Calculated properties

formula & space group & case & measured & functional & remark & result \\
\hline
Mn2Fe3Pd2 & I4mm & - & - & DFT-PBEsol & - & highest spin moment of any atom 2.781 μB \\
TaRh & P21/m & - & - & RPA@r2SCAN & - & enthalpy of formation -0.47 eV/atom \\
RbZn4As3 & P4/mmm & biaxial ε_∥ = +0.5%, (001) plane & unstrained RbZn4As3 (P4/mmm): volume = 22.52 Å³/atom (200 K, diffraction) & MACE-MPA-0 (machine-learned potential) & - & V/N 23.6 Å^3/atom \\
D024 HfPd3 & - & - & - & DFT-r2SCAN & - & electronic density of states near the Fermi level (within about 0.4 eV) 0.149 states/eV per atom \\
Rb4IrO4 & C2/m & - & - & TPSS & - & magnetic moment 0.11 μ_B/atom \\
TaSn2 & Fddd & - & volume = 22.04 Å³/atom (diffraction) & OFR2 & - & V/N 22.0 Å^3/atom \\
ScAgO2 & P3m1 & - & - & DFT-PBEsol & doubtful & reciprocal of the direction-averaged inverse hole effective mass 4.145 m_0 \\
HfCo8 & I4/mmm & NSP calculation & - & TM & - & theoretical bandgap 0.00 eV \\
β-plutonium sesquioxide & - & - & - & DFT-HSE06 & doubtful & electronic density of states near the Fermi level (within about 0.2 eV) 0.361 states/eV per atom; DOS spin polarization near E_F 100 % \\
CaScCuS3 & Cmcm & - & - & DFT-PBEsol & - & enthalpy of formation -1.65 eV/atom \\
Ir2PtAl3 & Cmmm & - & - & MACE-MPA-0 (machine-learned potential) & - & V/N 14.1 Å^3/atom \\
carbon dioxide & Pbcn & under 1.5 GPa & CO2 (alpha-CO2 (cubic), Pa-3): highest zone-centre phonon = 2344 cm⁻¹ (film, 65 K, infrared transmission spectroscopy) & rVV10 & without LO-TO splitting & top zone-centre optical mode 2314 1/cm \\
TlInAl2Po4 & I422 & - & - & DFT-HSE06 & - & unit cell dimension a 8.758 angstrom; lattice constant c 6.947 angstrom; crystallographic density D_x 7.537 g/cm³; mean distance to the closest neighbouring atom 2.924 angstrom \\
Li2SnGeTe4 & Cm & - & - & SevenNet-0 (machine-learned potential) & - & K_0 18 GPa \\
ScPO4 & P6222 & - & - & LAK & doubtful: it includes the strain energy of another functional's geometry & enthalpy of formation -3.06 eV/atom \\
ScMo2AlIn3 & Cmmm & Cmmm site ordering, fraction of unlike pairs = 25% & - & DFT-PBEsol & - & electronic density of states near the Fermi level (within about 0.4 eV) 0.572 states/eV per atom; energy relative to the ordered Fmm2 structure -10.30 meV per atom \\
Cd3MgO & Pm-3m & - & - & MACE-MPA-0 (machine-learned potential) & - & Hill shear modulus 80.55 GPa; polycrystalline Young's modulus (Hill) 208.9 GPa; elastic stiffness constant C11 386.9 GPa; elastic stiffness constant C12 63.89 GPa; elastic stiffness constant C44 48.52 GPa; Poisson's ratio (Hill) 0.297 \\
NbWCo6 & P-3m1 & - & - & DFT-PBEsol & - & electronic density of states near the Fermi level (within about 0.4 eV) 0.922 states/eV per atom \\
ZrTa2Fe3 & P4/mmm & - & - & EAM (force field) & - & K_0 153 GPa \\
PbIn2Te4 & I422 & on the lattice of BaIn2Te4 & - & DFT-HSE06 & - & mean distance to the closest neighbouring atom 2.944 angstrom; average nearest-neighbor distance at the 8-coordinate Pb site 3.648 angstrom \\
C3H12AlN & R3m & +3.6% biaxial strain in the (11-20) plane & - & rVV10 & - & V/N 9.2 Å^3/atom \\
copper germanium selenide & Cmc21 & biaxial ε_∥ = -0.5%, (010) plane & unstrained Cu2GeSe3 (monoclinic): band gap = 0.78 eV & DFT-HSE06 & - & theoretical bandgap 0.97 eV \\
In2AlSbAs2 & P-3m1 & - & - & revTPSS & doubtful: it includes the strain energy of another functional's geometry & enthalpy of formation -0.08 eV/atom \\
GaAl3BSb5 & R3m & - & - & DFT-PBEsol & - & electronic density of states near the Fermi level (within about 0.2 eV) 0.035 states/eV per atom \\